DFT results

PBEsol+D3 gives orthorhombic Al2In2N3As (space group Cmm2) a volume of 15.2 Å³ per atom.
GGA-PBEsol predicts that trigonal indium gallium aluminum nitride (InGaAlN3) (space group P3m1) (-1% uniaxial strain along [0001]) has a volume of 12.3 Å³ per atom.
r²SCAN+D3(BJ) predicts that rhombohedral BaSeSO6 (space group R3) (+1.6% biaxial strain in the (0001) plane) has a volume of 22.9 Å³ per atom.
HSE predicts that monoclinic GaInSeS (space group Pm) (remark: doubtful: the cell may not be fully relaxed) has a volume of 30.3 Å³ per atom.
GGA-PBEsol gives B1 aluminum nitride (-1% biaxial strain in the (110) plane) a volume of 8.1 Å³ per atom. Experimentally, unstrained AlN (P63mc) has a volume of 10.43 Å³/atom (diffraction).
PET-OMat-S (machine-learned potential) gives rhombohedral barium metasilicate (space group R-3m) (+2.4% biaxial strain in the (11-20) plane) a volume of 12.7 Å³ per atom.
GGA-PBEsol predicts that tetragonal Ni-Al compound NiAl5 (space group I4/mcm) has a volume of 15.5 Å³ per atom.
r²SCAN+D4 gives tetragonal Au-Cu compound Au3Cu (space group I4/mmm) (-2.4% biaxial strain in the (100) plane) a volume of 15.9 Å³ per atom. In experiments on unstrained Au3Cu (Pm-3m), the volume is 15.76 Å³/atom (diffraction).